Simulation summary

DFT-PBEsol gives Hg2Zn3PbS5Se [Cm] a mean atomic volume of 23.2 Å3/atom.
GAM gives Sr2OPo [P4/nmm] a mean atomic volume of 30.2 Å3/atom.
r2SCAN+rVV10 gives Li2HfCl6 [R-3] a mean atomic volume of 22.1 Å3/atom.
DFT-PBEsol predicts that Fe3As2 [P-3m1] has a mean atomic volume of 12.7 Å3/atom.
mBEEF gives GaZnHfMg [Pmmm] (+0.75% biaxial strain in the (010) plane) a mean atomic volume of 17.3 Å3/atom.
DFT (LDA) gives NbTiSiC [P-6m2] a mean atomic volume of 13.0 Å3/atom.
DFT (LDA) predicts that SiTe2 [I-42d] (+1.6% uniaxial strain along [001]) (remark: doubtful: it relaxed to a cell whose proportions differ from the given one's by over 8%) has a mean atomic volume of 30.3 Å3/atom.
PET-OMAD-S (machine-learned potential) predicts that V2ZrB6 [P6/mmm] has a mean atomic volume of 8.5 Å3/atom.
PET-OMat-S (machine-learned potential) predicts that Sc2Se3 [R-3] has a mean atomic volume of 25.0 Å3/atom.
Experimentally, NaCsS (P4/nmm) has a volume of 30.43 Å³/atom (diffraction). vdW-DF predicts that NaCsS [R-3m] has a mean atomic volume of 36.5 Å3/atom.
DFT-PBEsol gives AlBa3O [Pm-3m] a mean atomic volume of 31.1 Å3/atom.
PET-OMat-S (machine-learned potential) gives HgK2SiS4 [I-42m] a mean atomic volume of 29.1 Å3/atom.
Experiment gives unstrained NbPO5 (P4/n) a volume of 11.97 Å³/atom (298 K, diffraction). SevenNet-0+D3(BJ) (machine-learned potential) predicts that NbPO5 [P4/nmm] (+1.6% biaxial strain in the (100) plane) has a mean atomic volume of 12.7 Å3/atom.
DFT-PBEsol predicts that Hg2Be4S3Se3 [P3m1] has a mean atomic volume of 18.9 Å3/atom.
PET-MAD-S 1.6 (machine-learned potential) gives PbGe2SSe2 [P-3m1] a mean atomic volume of 23.9 Å3/atom.
MACE-MPA-0 (machine-learned potential) gives Cs2Sb2SeTe3 [P1] a mean atomic volume of 48.4 Å3/atom.
WC predicts that Cu2Mo [Fd-3m] has a mean atomic volume of 12.6 Å3/atom.
MACE-MPA-0 (machine-learned potential) gives AlGaAs2O8 [I-4m2] a mean atomic volume of 10.6 Å3/atom.
HSE12+SOC gives Al2RuCa [P4/mmm] a mean atomic volume of 18.0 Å3/atom.
BEEF-vdW gives ordered YTe0.5Se0.5 [R3m] (+1.5% uniaxial strain along [11-20]) a mean atomic volume of 27.0 Å3/atom.
BEEF-vdW gives Ti4AsPS4 [P2/m] a mean atomic volume of 19.2 Å3/atom.
GFN1-xTB (tight binding) gives ZnBe3SeTe3 [R3m] a mean atomic volume of 22.3 Å3/atom.
vdW-DF-C09 gives RhPt3 [Pm-3m] (at 2 GPa) a mean atomic volume of 14.7 Å3/atom.
DFT (r2SCAN) gives AlGaScN3 [I4mm] (+0.8% uniaxial strain along [001]) a mean atomic volume of 9.9 Å3/atom.